When Cs2CO3 (P21/c) is calculated with PBE0, the calculated band-gap energy is 5.52 eV. We ran HSEsol on chalcopyrite cadmium germanium diphosphide (I-42d, tetragonal) and found that its calculated band-gap energy is 1.77 eV. Experimentally, it has a band gap of 1.8 eV (chalcopyrite, 298 K). We ran PBEsol on SrCd$_2$Sb$_2$ (P-3m1, trigonal) and found that its calculated band-gap energy is 0.00 eV. We ran LC-ωPBE on Tl3PS4 (Pnma) (on the r2SCAN+rVV10 structure) and found that its calculated band-gap energy is 6.99 eV. Experiment gives it a band gap of 2.2 eV (from P K emission and absorption edges, error 0.3 eV, X-ray emission and absorption). When dirhodium trisulfide (Pbcn, orthorhombic) (structure relaxed at the r²SCAN level) is calculated with HSE06, the calculated band-gap energy is 1.15 eV. Experiment gives it a band gap of 0.8 eV (300 K, thermal activation). When alpha-caesium chloride is calculated with PBE, the calculated band-gap energy is 5.01 eV. Experiment gives it a band gap of 8.3 eV. When α-gallium(III) fluoride is calculated with revPBE, the calculated band-gap energy is 4.44 eV. As measured, it has a band gap of 9.8 eV. We ran HSE06, corrected for spin-orbit coupling on low-temperature argyrodite Ag$_8$SnSe$_6$ (remark: it relaxed far from the starting structure) and found that its calculated band-gap energy is 0.70 eV. When it is measured, the band gap is 0.8 eV (powder, optical absorption). When CsCeCdSe$_3$ (Cmcm, orthorhombic) (lattice parameters and atomic positions from r2SCAN+rVV10) is calculated with HISS, the calculated band-gap energy is 3.49 eV. As measured, it has a band gap of 2.4 eV (orthorhombic). We ran HSEsol on Hg$_3$AsS$_4$Br (P6$_3$mc, hexagonal) and found that its calculated band-gap energy is 2.37 eV. When Hg3AsS4Br (P63mc) is measured, the band gap is 2.43 eV (optical absorption). We ran r²SCAN+rVV10 on Bi12SiO20 (I23) and found that its calculated band-gap energy is 2.85 eV. As measured, Bi12SiO20 (I23) has a band gap of 3.25 eV (single crystal, spectroscopic ellipsometry). We ran r²SCAN0 on Fe$_2$BP$_3$O$_{12}$ (P6$_3$/m, hexagonal) and found that its calculated band-gap energy is 5.65 eV. When Ca$_5$(BO$_3$)$_3$F (Cm, monoclinic) (structure relaxed at the r²SCAN level) is calculated with PBE0, the calculated band-gap energy is 6.78 eV. We ran evGW0 on rocksalt lithium chloride (Fm-3m, cubic) (structure relaxed at the r²SCAN level) and found that its calculated band-gap energy is 9.86 eV. When LiCl (Fm-3m) is measured, the band gap is 9.4 eV (rock salt, mostly low-temperature values). When strontium digermanide (P-3m1, trigonal) is calculated with SCAN, the calculated band-gap energy is 0.00 eV. We ran HSE06 on rock-salt CrN (Fm-3m) and found that its calculated band-gap energy is 1.45 eV. When lanthanum oxytelluride (I4/mmm, tetragonal) (structure relaxed at the r²SCAN level) is calculated with B3LYP, the calculated band-gap energy is 3.31 eV. When Ba$_2$B$_6$O$_9$(OH)$_4$ (P2$_1$, monoclinic) (structure relaxed at the r²SCAN level) is calculated with r²SCAN0, the calculated band-gap energy is 8.32 eV. We ran rVV10 on Li3N (P6/mmm) and found that its calculated band-gap energy is 1.10 eV. Experimentally, it has a band gap of 2.2 eV (300 K). When Na2W2O7 (Cmce) is calculated with LDA, the calculated band-gap energy is 3.89 eV. When 1T-platinum disulphide (P-3m1, trigonal) is calculated with optB88-vdW, the calculated band-gap energy is 0.44 eV. Experimentally, it has a band gap of 0.95 eV (layer-type structure). When Na$_3$Li(SO$_4$)$_2$·6H$_2$O (R3c, rhombohedral) is calculated with HSEsol, the calculated band-gap energy is 7.19 eV. When brucite MDH is calculated with revPBE+D3, the calculated band-gap energy is 4.73 eV. We ran LDA on K$_2$Mn(SO$_4$)$_2$·2H$_2$O (P-1, triclinic) and found that its calculated band-gap energy is 1.97 eV. We ran B3LYP on β-CdTeO3 (Pnma) and found that its calculated band-gap energy is 4.23 eV. In the lab, CdTeO3 (phase not stated) shows a band gap of 3.9 eV (direct). We ran DD-r²SCANH with spin-orbit coupling on LiBaB$_9$O$_{15}$ (R-3c, rhombohedral) (structure relaxed at the r²SCAN level) and found that its calculated band-gap energy is 9.90 eV. We ran vdW-DF3-opt2 on tetragonal BiOCl (P4/nmm) and found that its calculated band-gap energy is 2.60 eV. Experimentally, BiOCl (P4/nmm) has a band gap of 3.4 eV. We ran PBE+D3 on tungsten(VI) oxytetrafluoride (P-1, triclinic) (remark: D3 may have made this false) and found that its calculated band-gap energy is 4.49 eV. When rhombohedral dibismuth tritelluride (R-3m, rhombohedral) is calculated with r²SCAN0, the calculated band-gap energy is 1.84 eV. Experimentally, it has a band gap of 0.15 eV (300 K). When CsErZnSe$_3$ (Cmcm, orthorhombic) is calculated with r²SCANh (remark: 4f levels left out), the calculated band-gap energy is 3.22 eV. As measured, CsErZnSe3 (Cmcm) has an optical gap of 2.56 eV (for the face normal to the 10.9 Å axis, at an unstated temperature, by optical absorption, on a single crystal). When demicheleite-(Br) (BiSBr) (Pnma) (on the r2SCAN+rVV10 structure) is calculated with mTASK, the calculated band-gap energy is 3.17 eV. In the lab, it shows an optical gap of 1.96 eV (optical absorption). When black orthorhombic caesium lead triiodide (lattice parameters and atomic positions from r2SCAN+rVV10) is calculated with HSE06, the calculated band-gap energy is 2.35 eV.